formula; space group; case; experiment; method; remark; result
H2MnO2; -; nanosheet, biaxially strained in plane by -1%; -; PW91; -; electron affinity (EA) 1.15 eV
W2Nb2SSe7; P3m1, #156; -; -; LDA; doubtful: it includes the strain energy of another functional's geometry; formation energy from the elements -0.75 eV per atom
Al5GaN6; P3m1, #156; -; -; HSE06; -; calculated band gap Eg 4.79 eV
Ba2CaIrO6; Fm-3m, #225; -; a = 8.364 Å (298 K, diffraction); PBE; not the ground state; "unit-cell parameter a 8.449 Å; density ρ 6.640 g/cm^3; nearest-neighbor distance averaged over all atoms 2.190 Å; minimum first-shell coordination distance d_min of Ca 2.276 Å; maximum first-shell Ca–neighbour separation r_max 2.276 Å"
VPtSi; F-43m, #216; -; -; PBE; -; formation energy from the elements -0.48 eV per atom
Al3InN4; Pm-3m, #221; -; -; LDA; -; electron effective mass m* 0.35 m0
Ag7In3; P3m1; -0.75% biaxial strain in the (0001) plane; -; PBE+D3(BJ); -; "unit-cell parameter a 2.969 Å; lattice parameter c 24.78 Å; density ρ 9.655 g/cm^3; nearest-neighbor distance averaged over all atoms 2.909 Å; minimum first-shell coordination distance d_min of In 2.969 Å; maximum first-shell In–neighbour separation r_max 3.071 Å"
PbRuO3; Imma, #74; -; -; HSEsol; -; largest local magnetic moment (spin contribution) 1.084 μB